DFT results

intermetallic HfNb5Pd2 [Immm] / r2SCAN / volume per atom: 17.5 Å^3/atom
Li2Mg2TlGaO6 [C2], +0.75% isotropic strain within the (001) plane / r2SCAN / largest Li–ligand distance in the first coordination shell: 2.349 Å / relative change in the (001) interplanar spacing: -0.339 %
intermetallic CaYPt2 [P4/mmm] / PBEsol / ΘD (elastic): 231.9 K
tantalum niobium indium carbide TaNbInC [P-3m1] / MACE-MPA-0 (machine-learned potential) / Hill-averaged shear modulus GH: 82.99 GPa / VRH-averaged elastic modulus E: 213.8 GPa / elastic stiffness c11: 294.0 GPa / elastic stiffness c12: 107.4 GPa / elastic stiffness c13: 109.5 GPa / elastic stiffness c33: 270.8 GPa
Zr4CN [Cmmm] / r2SCAN (remark: without LO-TO splitting) / top zone-centre optical mode: 589 cm^-1
KLi2SbSeS3 [Cm] / HSE06 (remark: doubtful: it includes the strain energy of another functional's geometry) / formation energy referenced to the I-42m phases of KLi2SbSe4 and KLi2SbS4: 2.735 meV/atom
intermetallic PdCu7 [Fm-3m] / r2SCAN / volume per atom: 11.9 Å^3/atom
Heusler FeCo2In [Fm-3m] / SevenNet-l3i5 (machine-learned potential) / volume per atom: 13.4 Å^3/atom; vs lab value: volume = 11.67 Å³/atom (diffraction)
MgInBr2Cl [P4/mmm] / LAK / volume per atom: 28.5 Å^3/atom
Cd6ZnS7 [R3m] / PBEsol / bulk modulus B0: 63 GPa
ordered Ba0.75Sr0.25GaSi [P-6m2] / r2SCAN / heat of formation: -0.55 eV atom⁻¹
intermetallic Hf3MoRu2 [P4/mmm] / LDA / DOS near EF (about ±0.2 eV): 0.634 states/eV per atom
Cu3Al3SiSe8 [P-4] / r2SCAN+SOC / volume per atom: 22.3 Å^3/atom
cubic lead(II) fluoride / PET-OMAD-S (machine-learned potential) / bulk modulus B0: 68 GPa; vs lab value: bulk modulus = 64 GPa (neutron diffraction under pressure)
wurtzite aluminum antimonide / TM / heat of formation: -0.04 eV atom⁻¹; vs lab value: AlSb (zincblende, F-43m): formation enthalpy = -50.4 kJ/mol (298.15 K)
ZnAlAsS [R3m] / mBEEF (remark: doubtful: the cell isn't fully relaxed) / volume per atom: 21.6 Å^3/atom
W2NbC2Si [Amm2] / HSEsol+SOC / DOS near EF (about ±0.2 eV): 0.315 states/eV per atom
intermetallic MoAl2Cu [P4/mmm] / PET-OMat-S (machine-learned potential) / frequency of the lowest Γ-point optical mode (negative values denote imaginary frequencies): 103.2 cm^-1
intermetallic FeZn2Cu [P4/mmm] / r2SCAN / DOS near EF (about ±0.2 eV): 0.407 states/eV per atom / ⟨vF⟩: 6.101 10⁵ m/s / electron spin polarization in an energy window around EF: -31.28 % / maximum local spin moment: 2.847 Bohr magnetons
intermetallic CaYAgGa [F-43m] / PET-MAD-S 1.6 (machine-learned potential) / volume per atom: 23.9 Å^3/atom
YRu2AsSi [I4mm] / r2SCAN / heat of formation: -0.95 eV atom⁻¹
CdSn2IBr5 [Cm] / HSE06 (remark: doubtful) / direction-averaged hole mass mh (harmonic mean): 1.036 m_0
Ta2CrMn [P4/mmm] / SevenNet-0 (machine-learned potential) / volume per atom: 14.5 Å^3/atom
Cd2Hg2ZnS5 [R3m] / Stillinger-Weber (force field) / Hill-averaged shear modulus GH: 32.51 GPa / VRH-averaged elastic modulus E: 84.80 GPa / elastic stiffness c11: 120.8 GPa / elastic stiffness c12: 48.82 GPa / elastic stiffness c13: 46.74 GPa / elastic stiffness c33: 123.7 GPa
yttrium zirconium lead antimonide Y2Zr2PbSb [Imma] / HSE06 / computed band gap: 0.00 eV
gamma-GaSe [R3m], +0.8% uniaxial strain along [1-100] / HSE06+D3 (remark: doubtful: two programs disagree under rev-vdW-DF2) / computed band gap: 1.82 eV; vs lab value: unstrained GaSe (R3m): band gap = 2.01 eV (295 K, photoluminescence peak)
intermetallic VPd3Cu2 [P4/mmm] / PBEsol / elastic stiffness c33: 234.3 GPa / elastic stiffness c44: 113.3 GPa / ħω_p (directional average): 5.172 eV / ħω_p,ab: 5.532 eV / free-carrier plasma energy in the c direction: 4.363 eV / directionally averaged resistivity–mean free path product: 8.128 10⁻¹⁶ Ω m²
ordered Ga0.75Al0.25P0.5Sb0.5 [Cmm2], +1.5% uniaxial strain parallel to [001] / B3LYP / computed band gap: 1.11 eV
L10 NiFe [P4/mmm], +1.2% shear strain between [001] and [100] / HSE06 (remark: doubtful: it relaxed to a cell whose proportions differ from the given one's by over 8%) / computed band gap: 0.00 eV
Hf2CN [Pmma] / PET-OMat-S (machine-learned potential) / volume per atom: 12.1 Å^3/atom
MoRuIrO6 [P3m1] / PET-OMat-S (machine-learned potential) / volume per atom: 10.0 Å^3/atom
NaLiZnSnSe4 [Pc] / PET-OMat-S (machine-learned potential) / frequency of the lowest Γ-point optical mode (negative values denote imaginary frequencies): 37.64 cm^-1